Rh2Si (Pnma), (102) surface, outer planes as cut: Si/Si2/Si/Rh at depths of 0.0/0.2/0.4/0.6 Å, axes: 5.5 × 3.9 × 7.4 Å by r2SCAN+rVV10//rev-vdW-DF2 (remark: not checked against measurements) => vacuum work function 4.7 eV
Ir (Fm-3m), (111) surface, reconstruction not included by LDA on rescaled PBEsol geometries (remark: not checked against measurements) => vacuum work function 5.9 eV [lab value: Ir (fcc, Fm-3m): work function = 5.76 eV (single crystal, (111) face, field emission retarding potential)]
pseudomorphic double layer of rhodium on the (111) surface of copper by GGA-PBEsol (remark: the added element's arrangement is assumed) => vacuum work function 5.4 eV
CoSi2 (Fm-3m), (111) surface, fluorite, relaxed 1×1 slab, thickness 15.3 Å, interlayer spacing at the cut 1.53 Å, Si termination on both faces by r²SCAN => vacuum work function 5.3 eV [lab value: CoSi2 (Fm-3m): work function = 4.62 eV (polycrystal)]
Mo (Im-3m), (433) surface, stepped surface with (211) terraces, unreconstructed by RPBE on rescaled PBEsol geometries (remark: not checked against measurements) => vacuum work function 3.8 eV [lab value: Mo (Im-3m): work function = 4.3 eV (clean surface)]
Al/Co(0001) surface alloy with 0.25 ML Al in the top layer by RPBE (remark: the added element's arrangement is assumed) => vacuum work function 4.6 eV
CuAl (C2/m), (001) surface, outer planes as cut: Al/Cu/Cu/Al2Cu at depths of 0.0/1.2/1.3/2.6 Å, axes: 12.1 × 4.1 × 6.9 Å by RPBE//rev-vdW-DF2 (remark: not checked against measurements) => vacuum work function 4.3 eV
ZrAl3 (I4/mmm), (001) surface, outer planes as cut: Al2/Al/Zr/Al2 at depths of 0.0/2.2/2.3/4.3 Å, axes: 4.0 × 4.0 × 17.3 Å by rev-vdW-DF2 (remark: not checked against measurements) => vacuum work function 4.3 eV [lab value: ZrAl3 (phase not stated): work function = 3.31 eV (1400 K, approximate)]
bare RuAl(110) by PBEsol on r2SCAN+rVV10 geometries => vacuum work function 4.8 eV
Sn/W(110) surface alloy with 0.25 ML Sn in the top layer by RPBE (remark: the added element's arrangement is assumed) => vacuum work function 4.2 eV
TiN(111), with a full layer of O in the places of the next N by r2SCAN on r2SCAN+rVV10 geometries (remark: an idealized termination) => vacuum work function 5.6 eV
WSi2, (4 3 -3) face, C11b structure, unreconstructed, vicinal to (110) by GGA-PBEsol (remark: not checked against measurements) => vacuum work function 4.3 eV
Mo5Si3 (I4/mcm), (110) surface, outer planes as cut: Mo2Si2/Mo2/Si/Mo2 at depths of 0.0/1.4/2.3/2.4 Å, axes: 9.7 × 9.7 × 4.9 Å by RPBE//rev-vdW-DF2 (remark: not checked against measurements) => vacuum work function 4.5 eV
Ta (Im-3m), (320) surface, stepped surface with (110) terraces, unreconstructed by r2SCAN+rVV10 on rescaled PBEsol geometries (remark: not checked against measurements) => vacuum work function 4.5 eV [lab value: Ta (Im-3m): work function = 4 eV]
PtAl2 (Fm-3m), (221) surface, outer planes as cut: Pt/Al2/Pt/Al2 at depths of 0.0/0.5/1.0/1.5 Å by rev-vdW-DF2 (remark: not checked against measurements) => vacuum work function 4.5 eV
CuAl2 (I4/mcm), (110) surface, outer planes as cut: Al/Cu2/Al/Al2 at depths of 0.0/0.8/1.6/2.9 Å, axes: 6.0 × 6.0 × 4.9 Å by optB88-vdW//rev-vdW-DF2 (remark: not checked against measurements) => vacuum work function 4.5 eV
Ru (P63/mmc), (11-26) surface, unreconstructed, vicinal to (0001) by r2SCAN+rVV10 on rescaled PBEsol geometries (remark: not checked against measurements; run without spin, though a magnetic state lies lower) => vacuum work function 4.5 eV [lab value: Ru (hcp, P63/mmc): work function = 4.52 eV (photoelectric)]
Rh(111) with 0.25 ML of adsorbed S by GGA-PBEsol (remark: the added element's arrangement is assumed) => vacuum work function 5.3 eV
NiAl (Pm-3m), (4 3 -1) face, stepped surface with (110) terraces, unreconstructed by RPBE on rescaled PBEsol geometries (remark: not checked against measurements) => vacuum work function 4.5 eV
Al3Sc (Pm-3m), (110) surface, outer planes as cut: Al2/AlSc/Al2/AlSc at depths of 0.0/1.4/2.9/4.3 Å by optB88-vdW//rev-vdW-DF2 (remark: not checked against measurements) => vacuum work function 4.2 eV
Pb (Fm-3m), (223) surface, stepped surface with (111) terraces, unreconstructed by LDA on rescaled PBEsol geometries (remark: not checked against measurements) => vacuum work function 4.1 eV [lab value: Pb (fcc, Fm-3m): work function = 4.25 eV (photoelectric emission)]
Ti(0001) under 1.5% of biaxial compression by r2SCAN+rVV10 => vacuum work function 4.1 eV
Ni2Si (Pnma), (110) surface, outer planes as cut: Ni/Ni/Si/Si at depths of 0.0/0.4/0.5/0.7 Å, axes: 5.0 × 3.7 × 7.0 Å by rev-vdW-DF2 (remark: not checked against measurements) => vacuum work function 5.0 eV [lab value: Ni2Si (Pnma): work function = 4.94 eV]
Pt2Si (I4/mmm), (103) surface, outer planes as cut: Pt/Pt/Si/Pt at depths of 0.0/0.9/1.3/1.8 Å, axes: 4.0 × 4.0 × 6.0 Å by r2SCAN+rVV10//rev-vdW-DF2 (remark: not checked against measurements) => vacuum work function 5.3 eV [lab value: Pt2Si (I4/mmm): work function = 5.17 eV (photoemission in ultrahigh vacuum)]
TiSi (Pnma), (011) surface, outer planes as cut: Si2/Si2/Ti2/Ti2 at depths of 0.0/0.6/1.4/2.1 Å, axes: 6.5 × 3.6 × 5.0 Å by optB88-vdW//rev-vdW-DF2 (remark: not checked against measurements) => vacuum work function 5.2 eV
Al3Ta (I4/mmm), (213) surface, outer planes as cut: Al/Ta/Al/Al at depths of 0.0/0.4/0.7/1.1 Å, axes: 3.8 × 3.8 × 8.6 Å by optB88-vdW//rev-vdW-DF2 (remark: not checked against measurements) => vacuum work function 4.5 eV [lab value: Al3Ta (phase not stated): work function = 3 eV (1500 K, approximate)]
Ni2Al3 (P-3m1), (11-21) surface, outer planes as cut: Ni/Al/Al/Ni at depths of 0.0/0.4/0.9/1.3 Å, axes: 4.0 × 4.0 × 4.9 Å by optB88-vdW//rev-vdW-DF2 (remark: not checked against measurements) => vacuum work function 4.4 eV
pristine RuO2 (110) facet by RPBE on r2SCAN+rVV10 geometries => vacuum work function 5.4 eV
HfSi2 (Cmcm), (010) surface, C49 structure, axes c < a < b, 21.9 Å slab, with a stepped cut in a cell of 3.64 × 7.31 Å by r²SCAN => vacuum work function (the lower of its 2 distinct values) 4.5 eV, vacuum work function (the higher of its 2 distinct values) 4.7 eV
Nb (Im-3m), (110) surface, reconstruction not included by RPBE on rescaled PBEsol geometries (remark: not checked against measurements) => vacuum work function 4.4 eV [lab value: work function = 4.63 eV ((110) face)]
NbSi2 (P6422), (10-11) surface, outer planes as cut: NbSi/Nb/NbSi/Si at depths of 0.0/0.6/1.2/1.7 Å by rev-vdW-DF2 (remark: not checked against measurements) => vacuum work function 4.1 eV [lab value: NbSi2 (P6222): work function = 4.18 eV (298 K)]